Computed values

Compound, Symmetry, System, measured, Method, Calculated band-gap energy [eV]
ordered Ge0.5Si0.5O2, #18, at p = 4 GPa, -, revPBE+D3(BJ), 3.13
SnCs2Br2I4, #44, "+1.6% strain along [001], no Poisson relaxation", "SnCs2Br2I4 (alloy, Fm-3m): band gap = 1.4 eV (film, from diffuse reflectance spectra)", HSE06@PBE, 1.28
AlSc2N3, #164, uniaxial strain ε = +1% along [11-20], -, r²SCAN, 0.69
Ti2CaBaO6, #225, -1.5% equibiaxial strain in (111), -, PBE0, 3.99
PbAgCoFe, #216, at p = 12 GPa, -, r²SCAN, 0.00
MnSnTe3, R3, -, -, HSE06, 0.00
titania, #154, -, TiO2 (phase not stated): band gap = 3.0 eV (298 K), r2SCANh, 4.74
FeB-type titanium monosilicide, #62, "+2% strain along [001], no Poisson relaxation", "unstrained TiSi (Pnma): band gap = 0 eV (metallic, no gap)", TPSS, 0.00
Mg2AsCl, #160, -, -, HSEsol, 0.54
ordered Sn0.125Si0.875, #215, -0.5% equibiaxial strain in (001), -, PBE0, 1.51
TaNbLi2O6, #146, -, -, HSE06@PBE, 6.04
aluminum antimonide, #63, -, "AlSb (phase not stated): band gap = 1.6 eV (indirect, conduction minimum at X)", revPBE, 0.00